First-principles data

Q: What does PBE give for trigonal Be2TaScSn2 (space group P-3m1) (at a pressure of 4 GPa)?
A: The atomic volume is 16.8 Å^3/atom.

Task: estimate the EAM (force field) result for orthorhombic NiCoPt2 (space group Cmmm) (+1% (010) biaxial strain).
Answer: atomic volume 12.8 Å^3/atom

Q: What does PET-MAD-S 1.6 (machine-learned potential) give for λ-Ta2O5 (space group Pbam) (at 10 GPa)?
A: The atomic volume is 11.7 Å^3/atom.
As measured, Ta2O5 (Pmmm) at ambient pressure has a volume of 12.73 Å³/atom (diffraction).

Q: What does AM05 give for WC-type HfS (space group P-6m2)?
A: The atomic volume is 16.6 Å^3/atom.

Task: estimate the PET-OMAD-S (machine-learned potential) result for monoclinic SnGe4SSe4 (space group C2/m).
Answer: atomic volume 21.9 Å^3/atom

Task: estimate the PET-OMAD-S (machine-learned potential) result for cubic AgCu2Sn (space group F-43m).
Answer: atomic volume 15.5 Å^3/atom

Task: estimate the SevenNet-0+D3(BJ) (machine-learned potential) result for rhombohedral CdZnTe2 (space group R3m) (-1.5% (0001) biaxial strain).
Answer: atomic volume 30.8 Å^3/atom

Task: estimate the PBE result for fcc Co (nonmagnetic calculation).
Answer: atomic volume 10.3 Å^3/atom
Measurements on Co (Fm-3m) find a volume of 11.13 Å³/atom (291 K, diffraction).

Task: estimate the LDA result for SrAg2Si2 (space group I4/mmm) (at 4 GPa).
Answer: atomic volume 18.4 Å^3/atom
Measurements on SrAg2Si2 (I4/mmm) at ambient pressure find a volume of 20.11 Å³/atom (diffraction).

Q: What does PET-OMat-S+D3(BJ) (machine-learned potential) give for CuPt-ordered InGaP2 (space group R3m) (-2.4% biaxial strain in the (10-10) plane)?
A: The atomic volume is 22.2 Å^3/atom.

Q: What does SevenNet-l3i5 (machine-learned potential) give for tetragonal TiO2 (space group P4_2/nmc)?
A: The atomic volume is 10.2 Å^3/atom.
When TiO2 (P42/mnm) is measured, the volume is 10.41 Å³/atom (diffraction).

Task: estimate the PBE result for Mg2InGaO5 (space group P63/mmc).
Answer: atomic volume 12.1 Å^3/atom

Task: estimate the GFN1-xTB (tight binding) result for trigonal Ge7Si (space group P3m1).
Answer: atomic volume 24.0 Å^3/atom

Task: estimate the PBE result for BaAg2ZrTe4 (space group Cmm2) (at 1 GPa).
Answer: atomic volume 34.1 Å^3/atom

Task: estimate the PBE result for tetragonal Sr2RuSnO6 (space group I4/m) (remark: not the ground state).
Answer: atomic volume 13.2 Å^3/atom

Task: estimate the LDA result for hexagonal HfGa2 (space group P6/mmm) (remark: doubtful: it relaxed to a cell whose proportions differ from the given one's by over 8%).
Answer: atomic volume 16.4 Å^3/atom
Experimentally, HfGa2 (I41/amd) has a volume of 17.36 Å³/atom (diffraction).

Q: What does PBEsol give for rhombohedral Pb3HgS4 (space group R-3m)?
A: The atomic volume is 24.3 Å^3/atom.

Task: estimate the r2SCAN result for tetragonal Li3PS4 (space group I-42m).
Answer: atomic volume 19.4 Å^3/atom

Q: What does PBE give for GaLuO3 (space group R-3)?
A: The atomic volume is 11.8 Å^3/atom.

Task: estimate the MACE-MPA-0 (machine-learned potential) result for Ba2La2MnO6 (space group I4/mmm) (-1.5% uniaxial strain along [110]).
Answer: atomic volume 17.5 Å^3/atom

Task: estimate the PBEsol result for MoSi (space group P213).
Answer: atomic volume 14.2 Å^3/atom

Q: What does PET-MAD-S 1.6 (machine-learned potential) give for tetragonal TiWCr2C2 (space group P4mm) (-1.5% [110] uniaxial strain)?
A: The atomic volume is 10.7 Å^3/atom.

Q: What does PBEsol give for rhombohedral BiFeO3 (space group R3c) (FM state)?
A: The atomic volume is 11.6 Å^3/atom.
When BiFeO3 (R3c) is measured, the volume is 12.40 Å³/atom (10 K, diffraction).

Task: estimate the MS2 result for zincite (ZnO).
Answer: atomic volume 11.9 Å^3/atom
In experiments on it, the volume is 11.90 Å³/atom (293 K, diffraction).